First-principles data

Cu (Fm-3m); rSCAN; volume: 11.5 Å³ per atom [expt.: volume = 11.60 Å³/atom (diffraction)]
Se₃TeW₂ (Pmm2); PBE+D3(BJ) (remark: doubtful); mean electron effective mass: 0.62 electron masses
CsCl-type CoFe; LDA; net magnetic moment: 2.16 μB per atom [expt.: net moment = 2.42 μB/atom (at room temperature, by vibrating sample magnetometry, on an annealed powder)]
wurtzite GaN (P63mc); GLLB-SC; calculated band gap: 2.90 eV [expt.: band gap = 3.5 eV (bulk)]
CN₃Ru₂Ta₂ (C2/m); MACE-MPA-0 (machine-learned potential) (remark: doubtful: it relaxed to a cell whose proportions differ from the given one's by over 8%); bulk modulus: 240 GPa
Mo₂NbTi (C2/m), +3% shear strain between [001] and [010]; PET-OMat-S (machine-learned potential); lowest optical phonon at the zone centre (negative if imaginary): 151.0 cm⁻¹
Br₃Cl₃Cs₂Cu₂ (Fmm2), on the lattice of Cs2Au2Br3Cl3; PBEsol; mean distance to the nearest neighbour: 2.537 Å; mean distance from the Cu site to its first shell of neighbours: 2.264 Å
GaN₂Sc (P3m1), -2% biaxial strain in the (11-20) plane; LDA; calculated smallest direct gap: 2.053 eV
CoCu₄Ru (R3̄m); PBEsol; spin polarisation near the Fermi level: -66.62 %; largest spin moment on one atom: 1.416 μB
Ti2N2O (Cmc21); r2SCAN; lowest optical phonon at the zone centre (negative if imaginary): 116.3 cm⁻¹
elpasolite F₆NaNiRb₂; PBE+U; net magnetic moment: 0.30 μB per atom
Ga₂InLuO₆ (R3), +1.6% biaxial strain in the (0001) plane, other dimensions held; PBEsol; mean electron effective mass: 0.24 electron masses
MoReS₆W, two-dimensional crystal, -2.4% uniaxial strain in its plane, at right angles to a shortest lattice vector; r2SCAN; calculated band gap: 0.00 eV
HfO₈TiZr₂ (I4̄2m); PBE; calculated band gap: 3.38 eV
ScCl₂ (scandium dichloride) (Fm3̄m); PBEsol; formation energy: -1.68 eV per atom
AlIn₂Sb₄Tl (P4̄m2); PBE; volume: 35.4 Å³ per atom
Ru4GeSi3 (R3), -4.5% biaxial strain in the (0001) plane; PBEsol; volume: 12.5 Å³ per atom
CdZn2O3 (P3m1), +2% biaxial strain in the (0001) plane, other dimensions held; PBE (remark: doubtful); energy relative to the unstrained cell: 7.466 meV/atom
GdScSi₄ (I4̄m2); r2SCAN; calculated band gap: 0.00 eV
GeSSe (C2); PET-OMAD-S (machine-learned potential); volume: 20.3 Å³ per atom
Ga₂In₂SSe₃ (P3m1), +2.4% biaxial strain in the (0001) plane; HSE06@PBE; calculated smallest direct gap: 0.671 eV
SeTeW (P6₃mc); PBE+D3(BJ); volume: 21.9 Å³ per atom
SnGeO4 (I-4m2); PBE+D3(BJ); volume: 12.6 Å³ per atom
CdHgSe2 (R3m), -2% biaxial strain in the (0001) plane; Stillinger-Weber (force field); volume: 27.2 Å³ per atom
Al₂C₄Ta₃Ti₃ (P3̄m1), +2.4% biaxial strain in the (0001) plane, other dimensions held; PBE; density of states within about 0.4 eV of the Fermi level: 0.322 states/eV per atom; energy relative to the unstrained cell: 21.05 meV/atom; mean in-plane stress, positive in tension: 10.26 GPa
Pb2HfTiO6 (P4/mmm), at 3 GPa; mBJ; hole mass (harmonic mean over directions): 0.543 m_e
ITa₂ (C2/m); LAK; density of states within about 0.2 eV of the Fermi level: 0.773 states/eV per atom; mean Fermi velocity: 4.005 10⁵ m/s
AlAs₂GdO₆ (R3), at 7.5 GPa; PBEsol; largest spin moment on one atom: 6.768 μB
h-boron nitride (P6₃/mmc), +1% biaxial strain in the (0001) plane; GLLB-SC; mean electron effective mass: 0.67 electron masses
wurtzite gallium arsenide (P6₃mc), -2.4% biaxial strain in the (0001) plane; PBEsol0; calculated smallest direct gap: 1.828 eV [expt.: unstrained GaAs (F-43m): band gap = 1.42 eV (298 K, direct)]
Si₄TiWZr₂ (Pm), -1.6% uniaxial strain along [100]; r2SCAN; lattice constant a: 5.036 Å; lattice constant b: 3.757 Å; lattice constant c: 6.690 Å; density: 6.912 g/cm³; mean distance to the nearest neighbour: 2.516 Å; shortest distance from Si to its first shell of neighbours: 2.395 Å
HgIP (R3m); PBE+D3(BJ); density: 6.485 g/cm³; mean distance to the nearest neighbour: 2.531 Å; lattice constant a: 4.404 Å; lattice constant c: 16.40 Å; mean distance from the I site to its first shell of neighbours: 2.517 Å